Calculated properties

1. trigonal ordered Cd$_{0.5}$Zn$_{0.5}$S in P3m1, neutral vacancy on the Cd sublattice (site 4 of 4), 48-atom host supercell: GGA-PBE (remark: doubtful: the moment doesn't fit the electron count, so bands are partly filled on this k-mesh) net magnetic moment of the simulation cell (spin only) 1.501 Bohr magnetons, maximum site-projected spin moment 0.208 Bohr magnetons
2. hexagonal close-packed Ru(0001) surface, d$_{slab}$ = 17.2 Å: DFT-LDA vacuum work function 5.09 eV; vs lab value: work function = 5.51 eV ((0001) face)